Computed values

[r2SCAN] MgHfZrIn in Pmmm, #47, superlattice, 2/2 stacking: volume = 22 Å³ per atom
[WC] TiVB2 in Pmc21, 2 + 2 superlattice (remark: doubtful: it includes the strain energy of another functional's geometry): formation energy = -0.9 eV per atom
[HSE06] BaPtGaSn₂ in I4mm, #107: calculated band gap = 0.0 eV
[r2SCAN] CoNiFeCu in Pmm2, #25, superlattice, 1/1 stacking (remark: doubtful: it includes the strain energy of another functional's geometry): formation energy = 0.1 eV per atom
[HSE06] Cd₃S₂Se in Cc, #9: calculated band gap = 1.9 eV
[r2SCAN+SOC] CuPdSn in I4/mmm, #139 (remark: doubtful: it includes the strain energy of another functional's geometry): formation energy = -0.2 eV per atom
[PET-OMAD-S (machine-learned potential)] InB₂ in P6/mmm, #191 (remark: doubtful: it relaxed to a cell whose proportions differ from the given one's by over 8%): formation energy = 0.5 eV per atom
[SevenNet-0 (machine-learned potential)] V₃Cr₃Au₂ in R3̄, #148, superlattice, 2/2 stacking: volume = 14 Å³ per atom
[PBEsol+U+SOC] NaCuMnTeSe in P3m1, #156, superlattice, 1/1 stacking: largest spin moment on one atom = 4.516 μB, largest orbital moment on one atom, in size = 0.003 μB
[r2SCAN] Ir₄GaSn₂Pb in P6̄m2, #187, superlattice, 1/1 stacking: density = 13.90 g/cm³, mean distance to the nearest neighbour = 2.663 Å, lattice constant a = 3.951 Å, lattice constant c = 11.33 Å, mean distance from Pb to its 6 nearest neighbours = 2.737 Å, mean distance from Ga to its 6 nearest neighbours = 2.622 Å
[PET-OMat-S (machine-learned potential)] Ir₃Ni₂ in R3̄m, #166: formation energy = 0.0 eV per atom
[PBEsol] ScHfRuCo in P4mm, #99: magnetic moment = 0.0 μB per atom
[PBEsol+D3(BJ)] ordered Ba₀.₂₅Sr₀.₇₅InAs in I4mm, #107: density of states within about 0.4 eV of the Fermi level = 0.334 states/eV per atom
[EAM (force field)] ordered Mo₀.₅W₀.₅Pt₂Pd₂ in P2/m, #10, superlattice, 1/1 stacking: volume = 15 Å³ per atom
[r2SCAN+D3(BJ)] ordered Hf₀.₂₅Zr₀.₂₅Ti₀.₅Te₂ in P2/m, #10, superlattice, 1/1 stacking: volume = 29 Å³ per atom
[r2SCAN] NaLiPbGeBr₃Cl₃ in R3, #146, superlattice, 1/1 stacking: volume = 28 Å³ per atom
[SevenNet-l3i5 (machine-learned potential)] TaNb₂In in P2/c, #13, superlattice, 2/2 stacking: shear modulus (Hill average) = 36.78 GPa, Young's modulus (Hill average) = 101.6 GPa, Poisson's ratio (Hill average) = 0.381, longitudinal speed of sound in a polycrystal = 4.356 km/s, transverse speed of sound in a polycrystal = 1.908 km/s, elastic Debye temperature = 237.1 K
[MS1] Ba₃PtPd₄Au₄ in P2, #3, superlattice, 2/2 stacking: density of states within about 0.4 eV of the Fermi level = 0.319 states/eV per atom
[PBEsol] EuAuAs in P63/mmc: magnetic moment = 2.3 μB per atom; vs lab value: saturation moment per atom = 2.273 μB (in a saturating field, in the basal plane, 2 K, vibrating sample magnetometry)
[r2SCAN] Mg₂CoRhGa₃ in Cm, #8, superlattice, 1/1 stacking: volume = 16 Å³ per atom
[PBEsol] Au₂MnRhS₄ in P2/c, #13, superlattice, 2/2 stacking: mean distance from Rh to its 6 nearest neighbours = 2.352 Å, mean distance from Mn to its 6 nearest neighbours = 2.297 Å
[GFN1-xTB (tight binding)] ordered AlAs₀.₅P₀.₅ in P6̄m2, #187, superlattice, 1/1 stacking: volume = 17 Å³ per atom
[SevenNet-l3i5 (machine-learned potential)] Nb4FeCu in P4/nbm, 1 + 1 superlattice: formation energy = 0.0 eV per atom
[r2SCAN] HfTaMn₂ in P4/mmm, #123: lattice constant a = 3.089 Å, lattice constant c = 6.203 Å, density = 13.16 g/cm³, mean distance to the nearest neighbour = 2.660 Å, mean distance from Ta to its 8 nearest neighbours = 2.640 Å
[PBEsol] LaYN₂ in P4/mmm, #123, superlattice, 1/1 stacking: density of states within about 0.4 eV of the Fermi level = 0.195 states/eV per atom
[HSE06] TiO₂-II: calculated band gap = 4.1 eV; vs lab value: TiO2 (Pbcn): band gap = 3.18 eV (powder, nanostructure, valence-loss EELS and UV-VIS diffuse reflectance)
[MS0] ordered In₀.₇₅Ga₀.₂₅Te₀.₂₅Se₀.₂₅S₀.₅ in Pm, #6, superlattice, 1/1 stacking: electron effective mass = 0.36 electron masses
[HSE06] RbScSe₂ in R3m, #160: density = 4.324 g/cm³, mean distance to the nearest neighbour = 2.903 Å, lattice constant a = 4.007 Å, lattice constant c = 23.89 Å, mean distance from Se to its 3 nearest neighbours = 2.745 Å
[r2SCAN] ZrCrV4C2 in C2/m, 2 + 2 superlattice: formation energy = -0.3 eV per atom
[PET-OMat-S (machine-learned potential)] HfZrCuAgSn4 in Pm, 2 + 2 superlattice: shear modulus (Hill average) = 39.61 GPa, Young's modulus (Hill average) = 103.3 GPa, Poisson's ratio (Hill average) = 0.304, longitudinal speed of sound in a polycrystal = 3.946 km/s, transverse speed of sound in a polycrystal = 2.093 km/s, elastic Debye temperature = 252.3 K
[SevenNet-l3i5 (machine-learned potential)] V₂SnSb in Pmmm, #47, superlattice, 1/1 stacking: formation energy = -0.1 eV per atom
[r2SCAN] Pb₃SeSI₂ in P2/m, #10, superlattice, 2/2 stacking: electron effective mass = 0.41 electron masses